Simulation summary

Ag2RhCl6 in No. 148, sheet, 2 layers
functional: rVV10
density of states within about 0.2 eV of the Fermi level: 1.236 states/eV per atom

Rh7Pd in No. 225, Cd(Pd), 1 in 4
functional: OFR2
density of states within about 0.4 eV of the Fermi level: 1.507 states/eV per atom

AgCu8 in R-3, (10-11) surface, 15.1 Å film
functional: HSE
theoretical band gap: 0.0 eV

Ti2As in No. 157, neutral V(As) (site 2 of 2), 54-atom cell
functional: LDA
density of states within about 0.4 eV of the Fermi level: 0.866 states/eV per atom

silver indium telluride (AgInTe2) in No. 122, Br(Te), 1 in 16
functional: HSE
theoretical widest gap near the Fermi level: 0.790 eV
theoretical gap between filled and empty levels: 0.000 eV
observed: undoped AgInTe2 (I-42d): band gap 0.96 eV

CsCl-type IrAl, As(Ir), 1 in 16
functional: BEEF-vdW
density of states within about 0.4 eV of the Fermi level: 0.333 states/eV per atom

Ti6In2O in No. 225
functional: HSE
theoretical band gap: 0.3 eV

Hf3P in No. 82
functional: HSE
theoretical band gap: 0.0 eV